Simulation summary

CdZnSSe (space group R3m) was studied in GGA-PBEsol, where its calculated minimum direct energy gap equals 1.070 eV. Measurements on Cd0.5Zn0.5S0.5Se0.5 (wurtzite, P63mc) find a band gap of 2.43 eV (film, 300 K, optical transmission).
Zn2Sn2P3As (space group C2) (-1% biaxial strain in the (010) plane) was studied in GGA-PBE, where its hole conductivity effective mass (directional harmonic mean) equals 0.094 m_e, its energy difference ΔE with respect to the unstrained lattice equals 1.271 meV atom⁻¹ and its direction-averaged in-plane stress σ_ip (positive for tension) equals -0.989 GPa.
Within PBE0, trigonal Ge3 Si1 (space group P3m1) (remark: doubtful: the step to a band edge, which was taken from another method's bands, may not hold here) is found to have a calculated E_gap of 1.4 eV.
Within MEAM (force field), L12 Fe3Pt (remark: without LO-TO splitting) is found to have a highest phonon wavenumber at q = 0 (without LO–TO splitting) of 230 cm^-1.
C15 ScAl2 (space group Fd-3m) was studied in vdW-DF-cx, where its mean atomic volume equals 18 Å³/atom.
Within MACE-MPA-0+D3(BJ) (machine-learned potential), monoclinic Al2 Ga2 P1 Sb3 (space group Pm) is found to have a ΔH_f of -0.2 eV per atom.
orthorhombic B3 P2 Sb1 (space group Imm2) was studied in r2SCAN0, where its calculated E_gap equals 2.0 eV.
Within PET-OMat-S (machine-learned potential), LaCu (space group Pnma) (remark: doubtful: it relaxed to a cell whose proportions differ from the given one's by over 8%) is found to have a mean atomic volume of 25 Å³/atom.